Simulation summary

Compound & Symmetry & experimental value & Theory & Magnetic moment per atom [μB/atom] \\
\hline
Co2FePt & I-4m2, #119 & - & r2SCAN meta-GGA & 1.78 \\
AuCo3Zr8 & C222, #21 & - & r2SCAN meta-GGA & 0.08 \\
CaCrP2O7 & P-1 & - & r2SCAN+U & 0.00 \\
ClCsCu3O10V2Zn2 & C2, #5 & - & r2SCAN+U & 0.00 \\
Pt2Ru & Cmcm, #63 & - & r2SCAN meta-GGA & 0.00 \\
cesium hexachloroplutonate(IV) & P-3m1, #164 & - & r2SCAN+rVV10 & 0.44 \\
Ge2La6Pd & P-62m, #189 & - & r2SCAN meta-GGA & 0.21 \\
CuNiF4 & Cmmm & - & r2SCAN+U & 0.17 \\
CeFrSe2 & R-3m, #166 & - & r2SCAN+rVV10 & 0.00 \\
NbFeP & P21/m & - & r2SCAN meta-GGA & 0.00 \\
AuPd6V & P4/mmm, #123 & - & r2SCAN meta-GGA & 0.00 \\
Sc2CrAlC & P4/mmm & - & r2SCAN meta-GGA & 0.00 \\
B3Fe4 & Pnma, #62 & - & r2SCAN meta-GGA & 1.22 \\
Li3Mn2PuS6 & C2/m, #12 & - & r2SCAN meta-GGA & 1.08 \\
Br3LiMn & P2_1/m, #11 & - & r2SCAN+U+rVV10 & 0.00 \\
Cl7Mn2Na2 & C2/m, #12 & - & r2SCAN+U+rVV10 & 0.00 \\
ordered CuI0.5Cl1.5 & Pm, #6 & - & r2SCAN+U+rVV10 & 0.00 \\
BrTeU & Pmmn, #59 & - & r2SCAN+rVV10 & 0.00 \\
glaserite-type FeNa3O8P2 & - & saturation moment per atom 0.375 μB (powder, in a saturating field, 1.4 K, pulsed-field magnetisation to 50 T) & r2SCAN+U & 0.00 \\
BaO6PtRu & P312, #149 & - & r2SCAN meta-GGA & 0.22 \\
MnPd8Pt2 & C2/m, #12 & - & r2SCAN meta-GGA & 0.64 \\
Cu2Hf4O & Fd-3m, #227 & - & r2SCAN meta-GGA & 0.17 \\
Hf10Sb4SnV & I422, #97 & - & r2SCAN meta-GGA & 0.00 \\
Zn2(O2)(SeO4)2 & P21/c & - & r2SCAN meta-GGA & 0.07 \\